Computed values

formula	space group	system	theory	mean atomic volume [Å³ per atom]	lab value
thortveitite-type Mg2As2O7	C2/m	-	GGA-PBE	12	volume 11.77 Å³/atom (diffraction)
tetragonal BaTe3	P-421m	-	GGA-PBEsol	33	-
tetragonal NbO6SnSr2	P4/mmm	-	MACE-MPA-0 (machine-learned potential)	14	-
rhombohedral CoCu3	R-3m	-	GGA-PBEsol	11	-
delta-MoN	P63mc	(0001) biaxial strain, ε = -0.8%	GGA-PBEsol	10	unstrained MoN (P63mc): volume 10.01 Å³/atom (diffraction)
monoclinic Hf5N6Zr	P2/m	uniaxially strained by -0.5% along [010]	PET-MAD-S 1.6 (machine-learned potential)	12	-
rhombohedral Cs2FH	R-3m	-	GGA-PBE	31	-
YCr2B6	Immm	-	GGA-PBEsol	9	-
trigonal AlIn2N3	P3m1	-	GGA-PBEsol	14	-
4H-SZn	P63mc	(0001) biaxial strain, ε = -2.25%	GGA-PBE	20	unstrained SZn (4-layer polytype, P63mc): volume 19.81 Å³/atom (diffraction)
Li2F	P-3m1	-1.6% uniaxial strain along [11-20]	GGA-PBEsol	12	-
rhombohedral AuCuSn2	R3	(0001) biaxial strain, ε = +2%	r²SCAN	21	-
monoclinic AlGa3PSb3	Cm	-	AM05	27	-
Li4CaB2O6	Pnnm	-	PET-MAD-S 1.6 (machine-learned potential)	10	-
orthorhombic O2PdZn	Pmna	(010) biaxial strain, ε = +1%	GGA-PBE	13	-
Ti3Si3N8	Pm	-	PET-MAD-S 1.6 (machine-learned potential)	12	-
cubic ClCsO4	-	uniaxially strained by +1% along [110]	GGA-PBE	22	unstrained ClCsO4 (F-43m): volume 21.01 Å³/atom (diffraction)
monoclinic Ag5In3Se4	Cm	-	MACE-MPA-0 (machine-learned potential)	26	-
hexagonal NTa	P63/mmc	-	r2SCAN+rVV10	11	volume 9.89 Å³/atom (diffraction)
trigonal CoPtTe2	P-3m1	-	PET-OMat-S (machine-learned potential)	20	-
rhombohedral AsSSbTe2	R3m	external pressure of 1 GPa	PBE+D3(BJ)	26	-
cubic O3SrTi	-	uniaxially strained by +1.6% along [111]	SevenNet-l3i5+D3(BJ) (machine-learned potential)	12	unstrained O3SrTi (Pm-3m): volume 11.85 Å³/atom (diffraction)
tetragonal F4Sn	I4/mmm	-	LDA	12	volume 13.01 Å³/atom (diffraction)
monoclinic GaInO3	Cm	uniaxially strained by -1.5% along [010]	PET-OMAD-S (machine-learned potential)	12	unstrained GaInO3 (P63/mmc): volume 11.42 Å³/atom (diffraction)
hexagonal Mn3Pt2W3	P-6m2	-	GGA-PBEsol	14	-
tetragonal AgHf2	I4/mmm	external pressure of 1.5 GPa	MACE-MPA-0 (machine-learned potential)	20	-
rhombohedral CdHgTe2	R3m	-	Stillinger-Weber (force field)	34	-
orthorhombic SiTi	Cmmm	-	GGA-PBE	15	-
rhombohedral SiSn3	R3m	-	GGA-PBE	32	-
O3-NaScO2	R-3m	-1.5% biaxial strain in the (0001) plane	GGA-PBE	12	unstrained NaScO2 (R-3m): volume 11.77 Å³/atom (diffraction)
Ga3AlP4	Cm	-2% biaxial strain in the (010) plane	r²SCAN	20	-
tetragonal Ga2O6SiZn	I4/m	-	r2SCAN+D3(BJ)	10	-